Simulation summary

Q: What does DFT-LDA give for delta-Ni2Al3 (P-3m1, no. 164)?
A: The enthalpy of formation is -0.67 eV atom⁻¹.
In experiments on it, the formation enthalpy is -67.5 kcal/mol, or -0.585 eV/atom (298 K).

Q: What does rev-vdW-DF2 give for Fe2VSe4 (C2/m, no. 12)?
A: The mean spacing of neighbouring layers is 6.177 Å.

Task: estimate the PBE+D3(BJ) result for SnGeO4 (P-421m, no. 113).
Answer: cell volume per atom 11.1 A^3/atom

Q: What does DFT-LDA give for NaScAg2AsP (P321, no. 150) (remark: doubtful: it includes the strain energy of another functional's geometry)?
A: The enthalpy of formation is -0.55 eV atom⁻¹.

Task: estimate the DFT (PBE) result for a neutral O vacancy (site 1 of 3) in RuIr3O8 (Cmmm) (24-atom cell).
Answer: average outward displacement of the defect's nearest neighbors -0.131 Å and largest host-atom relaxation distance 0.199 Å

Task: estimate the DFT (PBE) result for Ge3C (C2/m, no. 12).
Answer: N(E) within ~0.4 eV of E_F 0.102 states/eV per atom

Q: What does DFT (PBEsol) give for the (110) surface of rock-salt InN (Fm-3m) (8.2 Å film)?
A: The mean nearest-neighbour (NN) spacing is 2.259 Å, the vertical distance between the film's topmost and bottommost nuclei is 6.506 Å and the smallest interatomic separation is 2.204 Å.

Q: What does DFT (PBE) give for a neutral C vacancy (site 4 of 6) in SnSi2C3 (P3m1) (36-atom cell)?
A: The average outward displacement of the defect's nearest neighbors is 0.001 Å and the largest host-atom relaxation distance is 0.247 Å.

Task: estimate the PBE+D2 result for C substituting for N in rock-salt TiN (Fm-3m) (1 in 16) (remark: doubtful: it includes the strain energy of another functional's geometry).
Answer: substitution energy E_sub 1.59 eV

Task: estimate the DFT (PBE) result for TiC2O6 (C222, no. 21).
Answer: conduction-band effective mass 1.95 m_e

Task: estimate the DFT-LDA result for a slab cut parallel to the (11-20) plane of Ga2PSb (~8 Å thick ({110} of the parent cubic lattice)).
Answer: electron affinity 4.26 eV

Task: estimate the DFT (PBE) result for the (010) surface plane of AuCuSn8 (C222, no. 21) (slab thickness = 11.8 Å).
Answer: mean nearest-neighbour (NN) spacing 2.779 Å, vertical distance between the film's topmost and bottommost nuclei 8.714 Å and smallest interatomic separation 2.727 Å

Task: estimate the r2SCAN meta-GGA result for the (001) surface plane of CrB-type TaB (slab thickness = 6.3 Å) (remark: doubtful: it includes the strain energy of another functional's geometry).
Answer: surface energy per unit area 3.60 J/m2

Task: estimate the DFT (PBEsol) result for the (001) surface plane of MnFe2Ni3 (P2/m, no. 10) (slab thickness = 18.2 Å).
Answer: surface energy per unit area 2.53 J/m2

Task: estimate the DFT (PBEsol) result for LaLuTa2O8 (P2).
Answer: conduction-band effective mass 1.82 m_e

Task: estimate the DFT-LDA result for La2AlGaO6 (R-3, no. 148) (remark: doubtful: it includes the strain energy of another functional's geometry).
Answer: mixing enthalpy with respect to R-3c LaGaO3 and R-3c LaAlO3 3.779 meV atom⁻¹

Task: estimate the DFT (PBEsol) result for a slab cut parallel to the (001) plane of CoCu2 (t ≈ 11 Å, outermost Cu atoms replaced with Ag).
Answer: mean nearest-neighbour (NN) spacing 2.449 Å, thickness between the outermost atoms 9.791 Å and d_NN between a substituted site and the rest of the film 2.744 Å

Q: What does r2SCAN meta-GGA give for N substituting for O in RuO2 (P42/mnm) (1 in 16)?
A: The substitution energy E_sub is 2.57 eV.

Q: What does PBE+D3(BJ) give for WSSe (Cm, no. 8)?
A: The mean spacing of neighbouring layers is 6.248 Å.

Task: estimate the PET-OMAD-S+D3(BJ) (machine-learned potential) result for chalcopyrite ZnSnAs2.
Answer: cell volume per atom 24.2 A^3/atom
In experiments on ZnSnAs2 (I-42d), the volume is 25.04 Å³/atom (diffraction).

Task: estimate the rev-vdW-DF2 result for 2H-WTe2.
Answer: cell volume per atom 25.7 A^3/atom

Q: What does SevenNet-l3i5+D3(BJ) (machine-learned potential) give for Cs2SnCl2I4 (I4/mmm)?
A: The largest normal-mode wavenumber at the simulation cell's Brillouin-zone center is 240.5 cm⁻¹.

Task: estimate the r2SCAN meta-GGA result for rock salt CsCl (Fm-3m, no. 225).
Answer: calculated maximum gap around the Fermi energy 5.474 eV and calculated ε(lowest unoccupied) − ε(highest occupied) 5.474 eV
Experimentally, CsCl (Pm-3m) has a band gap of 8.3 eV.

Task: estimate the vdW-DF result for a neutral N vacancy (site 8 of 8) in Al3Ta3N8 (Pm) (42-atom cell).
Answer: net spin magnetic moment per cell 0.957 μB and maximum site-projected spin moment 0.196 μB